Within DFT-LDA, InGa2AlO6 in R3, No. 146 (remark: doubtful) is found to have a hole conductivity effective mass (directional harmonic mean) of 1.613 m_0.
Within GGA-PBE, Mg6CdZnO8 in C2/m, No. 12 is found to have a shortest Zn nearest-neighbour distance of 2.201 Å and a longest Zn–X distance (X = first-shell neighbor) of 2.260 Å.
MoWO5 in Amm2, No. 38 was studied in PET-OMAD-S (machine-learned potential), where its bulk modulus equals 228 GPa.
Within SCAN, NbMo in Cmmm, No. 65 ((001)-plane biaxial strain: -3%) is found to have an average DOS within approximately ±0.2 eV of the Fermi level of 0.576 states/eV per atom, an average Fermi velocity of 7.992 10⁵ m/s, an energy relative to the unstrained structure of 29.91 meV/atom and a direction-averaged in-plane stress σ_ip (positive for tension) of -10.13 GPa.
Within PBE+D3(BJ), Pb9TiO11 in P4, No. 75 is found to have a hole conductivity effective mass (directional harmonic mean) of 1.657 m_0.
Within GGA-PBE, HgZnS2 in P3m1 (at 3 GPa) is found to have a theoretical electronic band gap of 0.5 eV.
La2O2Se in P-3m1, No. 164 (+2% uniaxial deformation along [0001]) was studied in PET-OMat-S (machine-learned potential), where its average volume per atom equals 21 Å3/atom. As measured, unstrained La2O2Se (P-3m1) has a volume of 20.44 Å³/atom (diffraction).
Within DFT-LDA, Cu2InGaS4 in I-4 is found to have a theoretical smallest valence-to-conduction band gap at the same k-point of 0.182 eV.
Within r²SCAN+rVV10, W2GeSi3 in I41md, No. 109 (+1% uniaxial deformation along [001]) is found to have an average DOS within approximately ±0.4 eV of the Fermi level of 0.131 states/eV per atom.
Within GGA-PBE, Y2ScAlN4 in R-3m is found to have an a-axis length of 3.282 Å, a lattice parameter c of 31.77 Å, a calculated density of 5.139 g/cm³, an average nearest-neighbor distance ⟨d_NN⟩ of 2.279 Å, a shortest Al nearest-neighbour distance of 2.200 Å and a longest Al–X distance (X = first-shell neighbor) of 2.200 Å.
Within rVV10, HfSn3Se8 in Cmmm, No. 65 (at a pressure of 1 GPa) is found to have a theoretical electronic band gap of 0.0 eV.
Ni5CuSn6 in P-3m1 was studied in SevenNet-l3i5 (machine-learned potential), where its lowest zone-center optical phonon frequency (negative if imaginary) equals 48.55 cm^-1.
Within non-SCC DFTB (tight binding), w-BN in P63mc (-3% biaxial strain in the (10-10) plane) is found to have an average volume per atom of 6 Å3/atom. Experiment gives unstrained BN (F-43m) a volume of 5.91 Å³/atom (diffraction).
Within PBE+D3(BJ), NbW3S3Se5 in Pm (+2.4% biaxial strain in the (001) plane) is found to have an a-axis length of 5.797 Å, a unit-cell edge length b of 3.349 Å, a lattice parameter c of 12.37 Å, a calculated density of 7.850 g/cm³, an average nearest-neighbor distance ⟨d_NN⟩ of 2.478 Å and a shortest Nb nearest-neighbour distance of 2.450 Å.
Zn6P3As in R-3m, No. 166 was studied in GGA-PBEsol, where its a-axis length equals 8.086 Å, its lattice parameter c equals 9.688 Å, its calculated density equals 5.087 g/cm³ and its average nearest-neighbor distance ⟨d_NN⟩ equals 2.440 Å.
Li2TaNbO6 in R-3, No. 148 (+3% uniaxial deformation along [0001]) was studied in HSE06@PBE, where its theoretical electronic band gap equals 4.6 eV.